At the PBEsol level, cubic CdTe shows a computed minimum direct band gap of 0.646 eV. Measurements on it find a band gap of 1.43 eV (zincblende, 298 K). According to PET-MAD-S 1.6 (machine-learned potential), AlMo₃ [P4/mmm] (remark: without LO-TO splitting) has an ω_max(Γ) of 326 cm^-1. At the PBE0 level, GaAlAs₂ [P3m1] shows a computed bandgap energy of 2.2 eV. At the PBEsol level, ZrPtGe [F4̄3m] (uniaxially strained by -2% along [110]) (remark: without LO-TO splitting) shows an ω_max(Γ) of 219 cm^-1. According to MACE-MPA-0 (machine-learned potential), wurtzite InN (under 20 GPa pressure) has an atomic volume of 14 A^3/atom. Experiment gives InN (P63mc) at ambient pressure a volume of 15.39 Å³/atom (diffraction). According to PET-MAD-S 1.6 (machine-learned potential), TaNbGe2 [P-6m2] has an atomic volume of 22 A^3/atom. According to PBEsol, TiMo [Pm3̄m] has a ρ of 7.818 g/cm3, a mean nearest-neighbor separation of 2.707 angstrom, a unit-cell parameter a of 3.126 angstrom and a ⟨dNN⟩ (Ti site, 8-fold coordination) of 2.707 angstrom. According to PBEsol, Al [Fm-3m] (-0.5% biaxial strain in the (110) plane) (remark: doubtful: the k-mesh, or the interpolation on it, may be too coarse) has an atomic volume of 16 A^3/atom. In experiments on unstrained Al (Fm-3m), the volume is 16.41 Å³/atom (diffraction). At the PET-OMAD-S (machine-learned potential) level, zinc-blende GaAs (under 2 GPa pressure) shows an isotropic shear modulus μ (Hill approximation) of 38.10 GPa, a Young's modulus (Voigt–Reuss–Hill average) of 97.41 GPa, a C11 of 106.3 GPa, a C12 of 56.73 GPa, a C44 of 50.82 GPa and a Poisson's ratio (Hill) of 0.278. When GaAs (F-43m) at ambient pressure is measured, the shear modulus is 48.7 GPa and the Poisson's ratio is 0.23. When GaAs (cubic, F-43m) at ambient pressure is measured, the C12 is 53.5 GPa (single crystal, 298 K) and the C44 is 60 GPa. When GaAs (zincblende, F-43m) at ambient pressure is measured, the Young's modulus is 120 GPa. When GaAs (β-ZnS type, F-43m) at ambient pressure is measured, the C11 is 118.77 GPa (single crystal, 298 K). At the PBEsol level, PtCuAl₃ [P3m1] (in the unit cell of NiCuAl₃) shows a ρλ figure of merit for c-axis transport of 18.27 10⁻¹⁶ Ω m². At the PET-MAD-S 1.6 (machine-learned potential) level, TaWGe [P3m1] shows a compression modulus of 179 GPa. According to PBEsol, K₂HI [P4/mmm] has a compression modulus of 12 GPa. According to r²SCAN, rock-salt CdO (uniaxially strained by +1.6% along [111]) has an E_strained − E_unstrained of 1.484 meV/atom and an applied uniaxial stress (σ > 0 for tension) of 2.314 GPa. According to PBEsol, wurtzite ZnS [P6₃mc] (+3% (0001) biaxial strain) has a C33 of 130.2 GPa, a C44 of 29.26 GPa, an E_strained − E_unstrained of 14.49 meV/atom, a mean in-plane normal stress in the tension-positive convention of 4.328 GPa, a Poisson's ratio (Hill) of 0.284 and a longitudinal wave speed cL in a polycrystal of 5.205 km s⁻¹. As measured, unstrained ZnS (P63mc) has a C33 of 138 GPa (single crystal, ultrasonic), a C44 of 28.6 GPa and a Poisson's ratio of 0.31 (single crystal). As measured, unstrained ZnS (sphalerite, F-43m) has a longitudinal speed of sound of 5.31 km/s (mean value for mineral). At the RPBE level, Ni3Ti2S2 [R-3m] shows an electronic density of states near the Fermi level (within about 0.2 eV) of 0.907 states/eV per atom. At the PBEsol level, TiHfCN [P4/mmm] shows a C13 of 109.8 GPa, a C33 of 544.2 GPa, a C44 of 170.4 GPa, a Drude plasma energy ħω_p averaged over directions of 5.969 eV, a Drude ħω_p (ab-plane component) of 5.908 eV and a ħω_p,c of 6.088 eV.